We ran hybrid DFT (HSE06) on the KNaTl2O2 (010) surface (Cm) (5.3 Å film) and found that its computed band gap is 1.50 eV. We ran hybrid DFT (HSE06) on the (001) surface of Zr2Ti2C3 (C2/m) (10.5 Å film) and found that its computed band gap is 0.00 eV. We ran r2SCAN+D3(BJ) on a two-dimensional structure of Pt2Se3Te (P21/m) (1 layer) and found that its computed band gap is 0.59 eV. When KZn4P3 (R-3m) is calculated with hybrid DFT (HSE06), the computed band gap is 1.20 eV. We ran HSE06+D3 on a two-dimensional structure of ZrS2 (R-3m) (1 layer) and found that its computed band gap is 2.02 eV. As measured, bulk ZrS2 (phase not stated) has a band gap of 1.68 eV (single crystal, 298 K, indirect, E perpendicular to c, optical transmission). When β-MoNi4 is calculated with HISS, the computed band gap is 0.00 eV. Measurements on it find a band gap of 0 eV (metallic, no gap). When the BaMgS2 (100) surface (Pnma) (10.7 Å film) is calculated with hybrid DFT (HSE06), the computed band gap is 2.51 eV. We ran hybrid DFT (HSE06) on RhPt2Zn (R-3m) and found that its computed band gap is 0.00 eV.